In the lab, Fe3Sn (P63/mmc) shows a saturation moment per atom of 1.7 μB (single crystal, 2 K, SQUID magnetometry). According to r2SCAN meta-GGA, Fe3Sn in Pmmn, no. 59 has a total magnetic moment per atom of 2.01 μ_B/atom.

At the r2SCAN meta-GGA level, CdCN2 in R-3m, no. 166 shows a total magnetic moment per atom of 0.00 μ_B/atom.